formula, space group, system, functional, remark, result, measured
Pb₂BiNbO₆, "Amm2, #38", -, PBE, -, reciprocal of the direction-averaged inverse hole effective mass 0.838 m0, -
ordered Hf₀.₅Zr₀.₅O₂, "R-3m, #166", -, HSEsol, -, calculated lowest direct bandgap 5.223 eV, -
gallium monophosphide (GaP), "R-3m, #166", "-2.4% biaxial strain in the (10-10) plane, other dimensions held", PBE, -, average distance from each atom to its closest neighbor 2.274 Å; shortest Ga–neighbor distance in the first coordination shell 2.361 Å; maximum first-shell bond length around gallium 2.427 Å, -
ordered GaTe₀.₅Se₀.₅, "P-3m1, #164", -, HSE06@PBE, -, calculated band gap E_g 1.00 eV, "GaTe0.5Se0.5 (alloy, monoclinic, C2/m): band gap 1.8 eV (nanostructure, photoluminescence)"
4H-Ge, P63/mmc, -1% biaxial strain in the (0001) plane, PBEsol, -, lowest optical phonon frequency at Γ (imaginary shown as negative) 46.70 1/cm, -
Ga₃PNSb, "Imm2, #44", -, MACE-MPA-0 (machine-learned potential), doubtful: it relaxed to a cell whose proportions differ from the given one's by over 8%, E_f -0.12 eV atom⁻¹, -
ZrSiO4, P-4m2, -, PBE, -, electron effective mass m* 0.34 m0, -
AuIn₂, "Fm-3m, #225", -, PBEsol+D3(BJ), -, electronic density of states near the Fermi level (within about 0.2 eV) 0.332 states/eV per atom; average v_F 11.61 10⁵ m/s, -
ordered Cd₀.₈Zn₀.₂O, "I4/mmm, #139", -, MACE-MPA-0 (machine-learned potential), -, c44 45.16 GPa; polycrystalline Poisson's ratio ν (Hill average) 0.342; longitudinal wave speed c_L in a polycrystal 4.937 km s⁻¹; polycrystalline transverse sound velocity 2.419 km s⁻¹; elastic Debye temperature θ_D 344.0 K, -
zinc-blende gallium mononitride, -, -, PET-OMAD-S (machine-learned potential), -, Hill shear modulus 100.0 GPa; modulus of elasticity (Hill average) 253.0 GPa; c11 260.4 GPa; c12 138.8 GPa; c44 139.6 GPa, "C11 285 GPa (4.7 K, picosecond acoustics); GaN (F-43m): Young's modulus 293 GPa (film, Berkovich nanoindentation), C12 149 GPa (film, 515 nm, 295 K, surface Brillouin scattering), C44 157.7 GPa (film, 515 nm, 295 K, surface Brillouin scattering); GaN (P63mc): shear modulus 118 GPa"
ordered Sn₀.₁Si₀.₄Ge₀.₅, "I-4m2, #119", -, PBEsol, -, calculated lowest direct bandgap 0.199 eV, -
AlB₅N₆, "P-6m2, #187", -, PET-OMAD-S (machine-learned potential), doubtful: it includes the strain energy of another functional's geometry, E_f -0.81 eV atom⁻¹, -
Pb2AlTaO6, P4/mmm, -, PBE, doubtful, electron effective mass m* 0.43 m0, -
YSc3AlInN6, Pmm2, -, LDA, -, electron effective mass m* 0.35 m0, -
MoReSn₂S₈, "P3m1, #156", +1.2% uniaxial strain along [11-20], PBE+D3(BJ), -, strain averaged over the two transverse directions -0.344 %, -
ordered Hf₀.₂₅Zr₀.₇₅Si, "Pm, #6", on the lattice of HfTi3Si4, PBEsol, -, electronic density of states near the Fermi level (within about 0.2 eV) 0.226 states/eV per atom, -
YScIn2N4, R-3m, -, PET-OMAD-S+D3(BJ) (machine-learned potential), -, E_f -1.02 eV atom⁻¹, -
Ni₂AsBr, "P-4m2, #115", +2.4% uniaxial strain along [100], WC, -, V/N 18.0 Å^3/atom, -
Ge₂InSb₃Te₄Se₄, "Cm, #8", -, PET-OMAD-S (machine-learned potential), without LO-TO splitting, highest Γ-point phonon frequency 179 1/cm, -
c-hafnium(IV) oxide, -, -, PW91, doubtful: it includes the strain energy of another functional's geometry, total-energy difference E − E_Pa-3 -68.96 meV per atom, -
ordered In₀.₅Al₀.₅P, "P-4m2, #115", "+2% biaxial strain in the (001) plane, other dimensions held", HSE06@PBE, -, calculated band gap E_g 2.14 eV, "In0.5Al0.5P (alloy, F-43m): smallest direct gap 2.69 eV (film, 5 K)"
rock-salt indium mononitride, -, -, PBE, -, bulk modulus 160 GPa, "bulk modulus 163 GPa (rock-salt, high-pressure phase, zero-pressure value, energy-dispersive XRD)"
Hf₂ZrO₆, "P-3m1, #164", on the lattice of Hf2TiO6, PBEsol, -, calculated band gap E_g 3.63 eV, -
ZrTi₅, "P-6m2, #187", at 5 GPa, PBEsol, -, lattice parameter a 2.900 Å; unit cell dimension c 13.93 Å; mass density 5.407 g cm⁻³; average distance from each atom to its closest neighbor 2.800 Å; shortest Zr–neighbor distance in the first coordination shell 2.900 Å; maximum first-shell bond length around zirconium 3.016 Å, -